Calculations on BaSr2Ti2O7 (No. 139) with r2SCAN yield an average volume per atom of 13.3 Å^3/atom.
With r2SCAN, we obtain for Ba7Sn(BO3)6 (R-3) an average volume per atom of 14.9 Å^3/atom. Experiment gives it a volume of 14.82 Å³/atom (293 K, diffraction).
Calculations on CaSn2O5 (No. 2) with r2SCAN yield an average volume per atom of 13.1 Å^3/atom.
With r²SCAN+rVV10, we obtain for PtSeS (No. 156) an average volume per atom of 19.8 Å^3/atom.